Within CHGNet 0.3.0 (machine-learned potential), PbLaV2O5 in #123 (remark: without LO-TO splitting) is found to have a highest-frequency Γ mode without LO–TO splitting of 439 cm-1.
When GeS (Pnma) at ambient pressure is measured, the volume is 20.54 Å³/atom (diffraction). cubic GeS in #225 (at 2 GPa) was studied in DFT (PBEsol), where its cell volume per atom equals 18.5 Å3/atom.
Within PET-OMAD-S (machine-learned potential), bixbyite In2O3 in #206 (-1% biaxial strain in the (001) plane) is found to have a strain energy of 1.863 meV per atom and a mean in-plane normal stress in the tension-positive convention of -2.352 GPa.
W3Mo5N8 in C2/m (-1% uniaxial strain along [001]) was studied in r2SCAN meta-GGA (remark: doubtful: the cell may not be fully relaxed), where its mean transverse normal strain equals 0.180 %.
When ZrTiO4 (alloy, Pbcn) is measured, the formation enthalpy is -2024 kJ/mol (298.15 K, oxide-melt solution calorimetry). Within DFT (PBE), ZrTiO4 in P-4m2 is found to have a formation energy of -3.11 eV atom⁻¹.
Within SevenNet-l3i5 (machine-learned potential), AgAu3C8 in #38 (remark: doubtful: it includes the strain energy of another functional's geometry) is found to have a formation energy of 2.21 eV atom⁻¹.
Within SevenNet-l3i5 (machine-learned potential), Ba3Zr2HfO9 in #164 is found to have a modulus of rigidity (Hill average) of 91.45 GPa, a Young's modulus E in the Hill approximation of 228.4 GPa, an elastic stiffness constant C11 of 269.6 GPa, an elastic stiffness constant C12 of 88.46 GPa, an elastic stiffness constant C13 of 96.89 GPa and an elastic stiffness constant C33 of 260.8 GPa.
Within DFT (PBE), ordered W0.75Mo0.25O3 in #25 (+2.25% biaxial strain in the (001) plane) is found to have a cell length a of 5.467 Å, a b of 10.94 Å, a c-axis length of 3.940 Å, a ρ of 5.915 g/cm^3, a mean nearest-neighbor separation of 1.856 Å and a distance from tungsten to the closest atom in its first coordination shell of 1.782 Å.
NiGa2O4 in #160 was studied in PET-OMat-S (machine-learned potential), where its cell volume per atom equals 10.7 Å3/atom.
Re2AlB2 in #65 was studied in SCAN (remark: doubtful: it includes the strain energy of another functional's geometry), where its formation energy equals -0.23 eV atom⁻¹.
A 2D sheet of ordered SnSe0.5Te0.5 was studied in DFT (PBE), where its computed direct band gap equals 0.629 eV.
GeSi3 in R3m was studied in DFT (PBEsol), where its cell length a equals 3.880 Å, its c-axis length equals 19.00 Å, its ρ equals 3.155 g/cm^3, its mean nearest-neighbor separation equals 2.363 Å, its distance from silicon to the closest atom in its first coordination shell equals 2.350 Å and its maximum first-shell Si–neighbour separation r_max equals 2.401 Å.
Cs2AuF4 in #139 was studied in SevenNet-l3i5 (machine-learned potential), where its cell volume per atom equals 22.4 Å3/atom.
SnGeSi2O8 in Pmmm was studied in DFT (PBE), where its B0 equals 220 GPa.
Within MACE-MPA-0 (machine-learned potential), MnW2Si in #225 (remark: not the ground state) is found to have an elastic stiffness constant C11 of 191.2 GPa, an elastic stiffness constant C12 of 220.2 GPa and an elastic stiffness constant C44 of 38.40 GPa.
SnGeO4 in P-421m was studied in MACE-MPA-0 (machine-learned potential), where its total-energy difference E − E(ordered Cmmm) equals -7.571 meV per atom.
SrMgCuP2 in #156 was studied in DFT (PBE), where its cell volume per atom equals 21.3 Å3/atom.
VPtNi in #44 was studied in RPBE, where its cell volume per atom equals 13.4 Å3/atom.
Within DFT (PBEsol), Ti4C3N in #166 (on the lattice of Hf4C3N) is found to have a mean nearest-neighbor separation of 2.262 Å and a Ti-site bond length averaged over the 6 nearest neighbours of 2.291 Å.
Within PET-OMat-S (machine-learned potential), AgZnH3 in Pm-3m (remark: doubtful: the cell is unstable against strain in DFT) is found to have an elastic stiffness constant C11 of 57.41 GPa, an elastic stiffness constant C12 of 73.61 GPa and an elastic stiffness constant C44 of -21.30 GPa.
Within revTPSS, HfLiTeSe in R3m (at 8 GPa) is found to have an average DOS within approximately ±0.2 eV of the Fermi level of 0.368 states/eV per atom and an average Fermi velocity of 5.668 10⁵ m/s.
Within PET-MAD-S 1.6 (machine-learned potential), Cs2PNO6 in Pm (-2% biaxial strain in the (100) plane) (remark: doubtful: it relaxed to a cell whose proportions differ from the given one's by over 8%) is found to have a strain energy of 0.546 meV per atom and a mean in-plane normal stress in the tension-positive convention of -0.207 GPa.
In experiments on unstrained HgGa2S4 (I-4), the smallest direct gap is 2.85 eV (single crystal, 300 K, approximate, onset of direct transitions, Schottky barrier photosensitivity spectrum). Within r2SCAN meta-GGA, HgGa2S4 in Ama2 (-1.2% biaxial strain in the (001) plane) is found to have a computed direct band gap of 1.073 eV.
Ga3AsSb2 in #9 (P1 order) was studied in DFT (PBEsol), where its ρ equals 5.494 g/cm^3, its mean nearest-neighbor separation equals 2.528 Å, its cell length a equals 7.308 Å, its b equals 12.67 Å, its c-axis length equals 7.302 Å and its β (conventional cell) equals 109.3 °.